DFT results

According to DFT (r2SCAN), La4Ni3O10 [I4/mmm] has a volume per atom of 12 Å³/atom. When La4Ni3O10 (Cmce) is measured, the volume is 12.16 Å³/atom (diffraction). According to DFT (r2SCAN), a (11-1)-oriented surface of Fr2GeO3 [C2/m, no. 12] has a specific surface energy of 0.2 J/m2. At the strained cells' stresses (r2SCAN+rVV10) level, Ge3Te2Se [P3m1] (temperature: 900, bands: hse06, carriers: electrons, doping: 19) shows an AMSET input longitudinal modulus of 76 GPa. According to r2SCAN+D4, hexagonal HgO [P3121, no. 152] has a heat of formation of -0.4 eV per atom. Experiment gives HgO (P3121) a formation enthalpy of -89.54 kJ/mol (red hexagonal). At the DFT (r2SCAN) level, LaPdSb [P63mc, no. 186] shows a heat of formation of -1.3 eV per atom. According to hybrid DFT (HSE06), LaMnO3 [Pnma] has a volume per atom of 12 Å³/atom. When it is measured, the volume is 12.12 Å³/atom (diffraction). According to r2SCAN+rVV10, Mg3TeSe2 [P63/mmc, no. 194] has a heat of formation of -1.3 eV per atom. According to r2SCAN+U, FeNbO4 [Pmmn] has a volume per atom of 11 Å³/atom. Experiment gives FeNbO4 (P2/c) a volume of 10.82 Å³/atom (diffraction).